Computed values

Cu1 Mn5 Na4 O10 (C2/m) by r²SCAN → average volume per atom 11 Å^3/atom
Pt4 Zr1 (I4/m) by GGA-PBE → average volume per atom 17 Å^3/atom
Ac4 Bi1 Br1 O4 (Cm) by r2SCANh → average volume per atom 26 Å^3/atom
Ir6 La5 Ni24 Rh2 (P6/mmm) by r²SCAN → average volume per atom 14 Å^3/atom
Ag2 S4 W1 (I-42m) by HSEsol → average volume per atom 25 Å^3/atom
B8 Co1 Mn1 (P21212) by r²SCAN → average volume per atom 7 Å^3/atom
La2HfO5 (Cmcm) by GGA-PBE → average volume per atom 15 Å^3/atom
CsZrCl3 (P63/mmc) by r2SCAN+rVV10 → average volume per atom 28 Å^3/atom
Li2 Sn1 Zn1 (Fm-3m) by r²SCAN → average volume per atom 17 Å^3/atom; vs experiment: volume 18.38 Å³/atom (diffraction)
H2 Hg1 (Cmc21) by rev-vdW-DF2 → average volume per atom 17 Å^3/atom
Ga9 Ni11 (P4/m), no spin by r²SCAN → average volume per atom 12 Å^3/atom
F6 K1 P1 (I4/m) by r2SCAN0 → average volume per atom 18 Å^3/atom; vs experiment: F6 K1 P1 (Pa-3): volume 14.32 Å³/atom (diffraction)
Nb2Re4BeC (Amm2), no spin by r²SCAN → average volume per atom 13 Å^3/atom
C1 Mn4 Si3 (P-43m) by r²SCAN → average volume per atom 17 Å^3/atom
LiFeO2 (P4/mmm) by r2SCAN+U → average volume per atom 9 Å^3/atom
F6 Mg1 Ni2 (P42/mnm) by r2SCAN+rVV10 → average volume per atom 11 Å^3/atom
Li2 Na4 S9 Sc4 (P3m1), no spin by r²SCAN → average volume per atom 20 Å^3/atom
Ir3 La1 Si2 (Imma), no spin by r²SCAN → average volume per atom 17 Å^3/atom
LiBiF4 (I41/a) by r2SCAN+U → average volume per atom 13 Å^3/atom; vs experiment: volume 13.25 Å³/atom (diffraction)
Cl6 Cs2 Sb1 (P-3m1) by r²SCAN → average volume per atom 32 Å^3/atom
Ag1 Cs2 F4 (Cmce) by GGA-PBE → average volume per atom 23 Å^3/atom; vs experiment: Ag1 Cs2 F4 (I4/mmm): volume 21.27 Å³/atom (diffraction)
Fe3 Ge1 Te2 V1 (P63/mmc) by r2SCAN+rVV10 → average volume per atom 17 Å^3/atom
Be2 Fe1 P2 (P-3m1) by GGA-PBE → average volume per atom 11 Å^3/atom
Bi2 I1 K1 O3 (R3m) by r2SCAN+rVV10 → average volume per atom 27 Å^3/atom